Calculated properties

Formula	Symmetry	System	experiment	Theory	Remark	Result
GaAl₂N₃	P3m1	-2% (0001) biaxial strain	-	GGA-PBEsol	-	lowest zone-center optical phonon frequency (negative if imaginary) 141.7 cm^-1; lattice thermal conductivity (κxx + κyy + κzz)/3 at room temperature 149.4 W m⁻¹ K⁻¹; phonon thermal conductivity perpendicular to the c-axis at room temperature 180.1 W m⁻¹ K⁻¹; lattice contribution to the c-axis thermal conductivity at room temperature 88.10 W m⁻¹ K⁻¹; lattice thermal conductivity (κxx + κyy + κzz)/3 at room temperature with one isotope per element 158.2 W m⁻¹ K⁻¹
ordered PbGe₀.₅Si₃.₅	Imm2	-	-	GGA-PBEsol	-	incompressibility 70 GPa
ordered Ga₀.₇₅Al₀.₂₅N	R3m	under uniaxial strain of +1.6% in the [112̄0] direction, other dimensions fixed	Ga0.75Al0.25N (alloy, P63mc): band gap 3.95 eV (film, 106 nm, 300 K, spectroscopic ellipsometry)	GGA-PBEsol	-	computed direct band gap 1.970 eV
FrKCl₂	R3̄m	-	-	HSE	-	calculated density 3.570 g/cm3; average nearest-neighbor distance 3.317 Å; cell parameter a 4.754 Å; unit-cell edge length c 23.74 Å; ⟨d⟩ from the Cl site to its 6 NNs 3.389 Å
ordered Mg₀.₂₅Zn₀.₂₅Cd₀.₅Te	Cm	-	-	DD-RSH-CAM	-	computed band-gap energy 2.31 eV
K₂InScS₄	P3̄m1	-	-	r2SCAN-L	-	direction-averaged hole mass mh (harmonic mean) 0.648 m₀
Ti₂PtPd	P4/mmm	-	-	GGA-PBEsol	without LO-TO splitting	highest phonon wavenumber at q = 0 (without LO–TO splitting) 284 cm^-1
Mg2ZnN2	I4/mmm	-1.2% biaxial strain in the (100) plane	-	HSE	-	computed direct band gap 1.312 eV
Ni₃SnN	Pm3̄m	-3% (111) biaxial strain	-	HSE	-	density of electronic states g(E) within roughly 0.2 eV on either side of the Fermi level 0.265 states/eV per atom
AuPdSb	P2₁3	-	-	PET-OMat-S (machine-learned potential)	-	mean atomic volume 21.4 A^3/atom
Ti₃Ir₂CuGa₂Al	Amm2	-	-	HSE	-	computed band-gap energy 0.00 eV
Ba2SrCaSe4	P2/m	-	-	SevenNet-l3i5 (machine-learned potential)	-	mean atomic volume 33.1 A^3/atom